Computed values

[DFT-LDA] NbZrPb2O6 (P4/mmm, no. 123), at 8 GPa: calculated bandgap energy = 0.00 eV
[DFT (PBEsol)] AlGa2N3 (P3m1, no. 156), P3m1 order with 33% unlike pairs: calculated bandgap energy = 2.41 eV [experiment: AlGa2N3 (alloy, P63mc): band gap = 4.09 eV (film, photoluminescence peak)]
[HSE06@PBE] Al4PAs2Sb (Pmm2, no. 25), +1% biaxial strain in the (001) plane: calculated bandgap energy = 1.37 eV
[HSE06@PBE] alpha-trisilicon tetranitride: calculated bandgap energy = 6.14 eV [experiment: optical gap = 5.6 eV (powder, diffuse reflectance edge)]